Calculated properties

According to PBE, face-centered cubic Ru has an elastic constant C44 of 240.3 GPa, a Poisson's ratio (Hill average) of 0.249, a longitudinal speed of sound in a polycrystal of 6.722 km/s, a transverse speed of sound in a polycrystal of 3.885 km/s and an elastic Debye temperature of 535.4 K. As measured, Ru (P63/mmc) has a longitudinal speed of sound of 6.78 km/s (single crystal, 295 K). As measured, Ru (hcp, P63/mmc) has a Poisson's ratio of 0.251 and a transverse speed of sound of 3740 m/s. As measured, Ru (hexagonal, P63/mmc) has a Debye temperature of 600 K (approximate).

At the rev-vdW-DF2 level, ordered Sn₀.₅Ge₀.₅ (No. 186) shows an elastic constant C44 of 22.16 GPa, a Poisson's ratio (Hill average) of 0.242, a Vickers hardness (empirical estimate) of 4.132 GPa, a longitudinal speed of sound in a polycrystal of 3.909 km/s, a transverse speed of sound in a polycrystal of 2.282 km/s and an elastic Debye temperature of 241.9 K.

At the MACE-MPA-0 (machine-learned potential) level, SrMgS2 (P4/mmm) shows an elastic constant C44 of 30.91 GPa, a Poisson's ratio (Hill average) of 0.236, a longitudinal speed of sound in a polycrystal of 5.788 km/s, a transverse speed of sound in a polycrystal of 3.402 km/s and an elastic Debye temperature of 392.2 K.

At the MACE-MPA-0 (machine-learned potential) level, scandium cobalt antimonide (Sc₅CoSb₃) (No. 193) shows an elastic constant C44 of 30.27 GPa, a Poisson's ratio (Hill average) of 0.282, a longitudinal speed of sound in a polycrystal of 4.511 km/s, a transverse speed of sound in a polycrystal of 2.485 km/s and an elastic Debye temperature of 297.5 K.

According to PBE, KAgBr2 (P-3m1) has an elastic constant C44 of 4.32 GPa.

At the r²SCAN level, Cr (No. 229) (remark: doubtful) shows an elastic constant C44 of 99.67 GPa, a Poisson's ratio (Hill average) of 0.299, a longitudinal speed of sound in a polycrystal of 7.739 km/s, a transverse speed of sound in a polycrystal of 4.141 km/s and an elastic Debye temperature of 615.2 K. Experimentally, it has a C44 of 99 GPa (bcc, 298 K), a Poisson's ratio of 0.21 (bcc), a longitudinal speed of sound of 6608 m/s (293 K), a transverse speed of sound of 4.005 km/s (polycrystal, 293 K) and a Debye temperature of 610 K.

At the MACE-MPA-0 (machine-learned potential) level, scandium indium oxide (ScInO₃) (No. 155) shows an elastic constant C44 of 68.09 GPa, a Poisson's ratio (Hill average) of 0.313, a longitudinal speed of sound in a polycrystal of 6.789 km/s, a transverse speed of sound in a polycrystal of 3.544 km/s and an elastic Debye temperature of 506.7 K.

At the PET-MAD-S 1.6 (machine-learned potential) level, ordered In₀.₅Sc₀.₂₅Al₀.₂₅N (No. 121) shows an elastic constant C44 of 100.3 GPa, a Poisson's ratio (Hill average) of 0.309, a longitudinal speed of sound in a polycrystal of 6.729 km/s, a transverse speed of sound in a polycrystal of 3.535 km/s and an elastic Debye temperature of 489.6 K.

At the PET-MAD-S 1.6 (machine-learned potential) level, ordered HgS₀.₂₅Se₀.₇₅ (No. 156) shows an elastic constant C44 of 12.56 GPa, a Poisson's ratio (Hill average) of 0.363, a longitudinal speed of sound in a polycrystal of 2.959 km/s, a transverse speed of sound in a polycrystal of 1.371 km/s and an elastic Debye temperature of 149.8 K.

At the MACE-MPA-0 (machine-learned potential) level, ordered Sc₀.₅Al₀.₅N (No. 123) shows an elastic constant C44 of 177.9 GPa.

According to PET-OMAD-S (machine-learned potential), rhenium molybdenum oxide (Re₃MoO₁₂) (No. 123) has an elastic constant C44 of 69.94 GPa, a Poisson's ratio (Hill average) of 0.272, a longitudinal speed of sound in a polycrystal of 7.878 km/s, a transverse speed of sound in a polycrystal of 4.407 km/s and an elastic Debye temperature of 616.8 K.

At the PET-OMat-S+D3(BJ) (machine-learned potential) level, Ga₅InP₃As₃ (No. 156) shows an elastic constant C44 of 34.22 GPa.

At the Stillinger-Weber (force field) level, cadmium sulfide (CdS) (No. 186) shows an elastic constant C44 of 39.03 GPa, a Poisson's ratio (Hill average) of 0.222, a longitudinal speed of sound in a polycrystal of 4.914 km/s, a transverse speed of sound in a polycrystal of 2.938 km/s and an elastic Debye temperature of 331.8 K. Experimentally, CdS (hexagonal, P63mc) has a Poisson's ratio of 0.38 (polycrystal, 293 K). Experimentally, CdS (wurtzite, P63mc) has a longitudinal speed of sound of 4.24 km/s, a transverse speed of sound of 1.84 km/s and a Debye temperature of 219 K (0 K).

According to MACE-MPA-0 (machine-learned potential), Mg₃Sr₂As₂O₂ (No. 139) has an elastic constant C44 of 43.63 GPa.

According to PET-OMAD-S (machine-learned potential), intermetallic PtCuSn₂ (No. 164) has an elastic constant C44 of 47.91 GPa.

At the PET-OMat-S (machine-learned potential) level, NbBGe2 (P3m1) shows an elastic constant C44 of 29.96 GPa, a Poisson's ratio (Hill average) of 0.332, a longitudinal speed of sound in a polycrystal of 4.646 km/s, a transverse speed of sound in a polycrystal of 2.329 km/s and an elastic Debye temperature of 299.8 K.

According to PW91, GaAlSbBi (No. 156) (remark: doubtful) has an elastic constant C44 of 19.54 GPa, a Poisson's ratio (Hill average) of 0.271, a longitudinal speed of sound in a polycrystal of 3.628 km/s, a transverse speed of sound in a polycrystal of 2.034 km/s and an elastic Debye temperature of 212.2 K.

According to SevenNet-0 (machine-learned potential), strontium nickel cobalt oxide (Sr₂NiCoO₆) (No. 123) has an elastic constant C44 of 47.03 GPa.

According to PET-OMAD-S (machine-learned potential), YAlN2 (R3m) has an elastic constant C44 of 21.18 GPa and a Poisson's ratio (Hill average) of 0.360.

At the PBE level, MgIn3 (Pm-3m) shows an elastic constant C44 of 8.27 GPa, a Poisson's ratio (Hill average) of 0.415, a longitudinal speed of sound in a polycrystal of 2.743 km/s, a transverse speed of sound in a polycrystal of 1.043 km/s and an elastic Debye temperature of 118.9 K.

According to SevenNet-0 (machine-learned potential), hexagonal ZnTe (No. 186) has an elastic constant C44 of 13.74 GPa.

At the LDA level, Sn₆S₅Se (No. 164) shows an elastic constant C44 of 56.21 GPa, a Poisson's ratio (Hill average) of 0.259, a longitudinal speed of sound in a polycrystal of 4.483 km/s, a transverse speed of sound in a polycrystal of 2.557 km/s and an elastic Debye temperature of 295.5 K.

At the PBE+D3(BJ) level, indium aluminum arsenide (In₂AlAs₃) (No. 156) shows an elastic constant C44 of 25.75 GPa, a Poisson's ratio (Hill average) of 0.285, a Vickers hardness (empirical estimate) of 4.465 GPa, a longitudinal speed of sound in a polycrystal of 4.441 km/s, a transverse speed of sound in a polycrystal of 2.437 km/s and an elastic Debye temperature of 270.4 K.

According to PBE, NiTiGe half-Heusler has an elastic constant C44 of 93.08 GPa, a Poisson's ratio (Hill average) of 0.260, a longitudinal speed of sound in a polycrystal of 6.253 km/s, a transverse speed of sound in a polycrystal of 3.563 km/s and an elastic Debye temperature of 476.5 K.

At the PET-OMat-S (machine-learned potential) level, wurtzite AlN (P63mc) shows an elastic constant C44 of 110.4 GPa, a Poisson's ratio (Hill average) of 0.233, a Vickers hardness (empirical estimate) of 18.57 GPa, a longitudinal speed of sound in a polycrystal of 10.51 km/s, a transverse speed of sound in a polycrystal of 6.199 km/s and an elastic Debye temperature of 930.0 K. As measured, it has a C44 of 125 GPa (wurtzite, 298 K), a Poisson's ratio of 0.238 (ceramic), a Vickers hardness of 1200 kgf/mm² (hexagonal), a longitudinal speed of sound of 10127 m/s (wurtzite), a transverse speed of sound of 6333 m/s (wurtzite) and a Debye temperature of 1150 K (298 K).

At the Stillinger-Weber (force field) level, ordered Cd₀.₈₇₅Hg₀.₁₂₅Se (No. 156) shows an elastic constant C44 of 26.91 GPa, a Poisson's ratio (Hill average) of 0.267, a longitudinal speed of sound in a polycrystal of 3.909 km/s, a transverse speed of sound in a polycrystal of 2.204 km/s and an elastic Debye temperature of 241.2 K.

At the GFN1-xTB (tight binding) level, Ga4AlN5 (R3m) shows an elastic constant C44 of 47.88 GPa, a Poisson's ratio (Hill average) of 0.267, a Vickers hardness (empirical estimate) of 8.125 GPa, a longitudinal speed of sound in a polycrystal of 5.894 km/s, a transverse speed of sound in a polycrystal of 3.322 km/s and an elastic Debye temperature of 470.3 K.

According to MACE-MPA-0 (machine-learned potential), Zn₂Mg₆BN (No. 123) has an elastic constant C44 of 20.75 GPa.

According to PBE+D3(BJ), TiSTe (P63mc) has an elastic constant C44 of 7.47 GPa and a Poisson's ratio (Hill average) of 0.338.

At the GFN1-xTB (tight binding) level, In2Ga3P5 (R3m) shows an elastic constant C44 of 28.85 GPa.

According to PET-OMAD-S (machine-learned potential), rhombohedral GeSe has an elastic constant C44 of 39.73 GPa, a Poisson's ratio (Hill average) of 0.232, a longitudinal speed of sound in a polycrystal of 3.637 km/s, a transverse speed of sound in a polycrystal of 2.149 km/s and an elastic Debye temperature of 252.9 K.

According to SevenNet-0 (machine-learned potential), NiCs₄As₂Cl₁₂ (No. 166) has an elastic constant C44 of 2.24 GPa.